{"compound": "Lu2B2O4SeS", "space_group": "Cm", "method": "DFT (r2SCAN)", "formation energy [eV/atom]": -2.7}
{"compound": "BaNiZnAs2", "space_group": "I-4m2", "method": "PBEsol+DMFT", "largest lasting moment of a d shell in the paramagnet [μB]": 0.155, "largest instantaneous moment of a d shell [μB]": 1.012, "mass enhancement of the quasiparticles": 1.360}
{"compound": "TaAlBa2O6", "space_group": "Fm-3m", "method": "GW (G0W0@PBEsol)", "theoretical band gap [eV]": 5.3}
{"compound": "B4P3Sb", "space_group": "Amm2", "system": "-0.75% uniaxial strain along [100]", "method": "GFN1-xTB (tight binding)", "theoretical band gap [eV]": 0.9}
{"compound": "ordered ZrSiTe0.5Se0.5", "space_group": "P4mm", "method": "PET-OMAD-S (machine-learned potential)", "remark": "without LO-TO splitting", "highest zone-center phonon [cm-1]": 318}
{"compound": "AgYCa2Se4", "space_group": "P2/m", "method": "hybrid DFT (HSE06)", "mean distance from Ca to its 6 nearest neighbours [Å]": 2.956}
{"compound": "ordered Sc0.2Al0.4Ga0.4N", "space_group": "R3m", "method": "r2SCAN+D3(BJ)", "theoretical smallest direct gap [eV]": 3.059}
{"compound": "GaAu3Ba2", "space_group": "Pmm2", "method": "r2SCAN+SOC", "formation energy [eV/atom]": -0.8}
{"compound": "cubic AlSb", "system": "-1.2% biaxial strain in the (001) plane", "method": "hybrid DFT (HSE06)", "volume [Å³/atom]": 29, "experiment": "unstrained AlSb (F-43m): volume = 28.86 Å³/atom (diffraction)"}
{"compound": "GaInSc5N7", "space_group": "R3m", "method": "DFT (PBEsol)", "static dielectric constant": 47}
{"compound": "Bi2Ca2Sr3O2", "space_group": "P-4m2", "method": "hybrid DFT (HSE06)", "formation energy [eV/atom]": -1.8}
{"compound": "Ga2SSe2", "space_group": "Imm2", "method": "PBEsol+D4", "theoretical band gap [eV]": 1.3}
{"compound": "Zn3CdBeSe5", "space_group": "Imm2", "method": "DFT (r2SCAN)", "hole mass (harmonic mean over directions) [m_e]": 0.326}
{"compound": "ordered Ga0.25Sc0.25In0.5N", "space_group": "I4/mmm", "system": "at 8 GPa", "method": "DSH+SOC", "theoretical band gap [eV]": 2.2}
{"compound": "PtIrSi", "space_group": "F-43m", "method": "DFT (r2SCAN)", "volume [Å³/atom]": 15}
{"compound": "cubic TaKO3", "system": "+2% uniaxial strain along [111]", "method": "PET-OMAD-S (machine-learned potential)", "energy relative to the unstrained cell [meV/atom]": 3.696, "uniaxial stress, positive in tension [GPa]": 4.717}
{"compound": "ordered Si0.5Ge0.5", "space_group": "R-3m", "system": "+1.5% biaxial strain in the (0001) plane", "method": "Tersoff (force field)", "energy relative to the unstrained cell [meV/atom]": 5.833, "mean in-plane stress, positive in tension [GPa]": 2.866}
{"compound": "BiSn3Al2Au4Sb2", "space_group": "I-42m", "method": "MACE-MPA-0 (machine-learned potential)", "bulk modulus [GPa]": 68}
{"compound": "CuAgS2C2O6F6", "space_group": "R3", "method": "rVV10", "highest zone-centre vibration of the computed cell [cm⁻¹]": 1110}
{"compound": "V6RhGa", "space_group": "Pm-3", "method": "DFT (r2SCAN)", "density of states within about 0.2 eV of the Fermi level [states/eV per atom]": 0.974}
{"compound": "TiZr5O6", "space_group": "P-6", "method": "DFT (r2SCAN)", "density [g/cm³]": 6.681, "mean distance to the nearest neighbour [Å]": 2.167, "lattice constant a [Å]": 5.237, "lattice constant c [Å]": 6.279, "mean distance from Ti to its 3 nearest neighbours [Å]": 2.194, "mean distance from Zr to its 3 nearest neighbours [Å]": 2.201}
{"compound": "Y2NBi", "space_group": "P4/nmm", "method": "TM", "volume [Å³/atom]": 23}
{"compound": "CrTi2SiC4", "space_group": "P3m1", "method": "DFT (LDA)", "magnetic moment [μB/atom]": 0.2}
{"compound": "wurtzite MgSe", "space_group": "P63mc", "system": "+2% biaxial strain in the (0001) plane", "method": "DFT (PBEsol)", "remark": "without LO-TO splitting", "highest zone-center phonon [cm-1]": 274}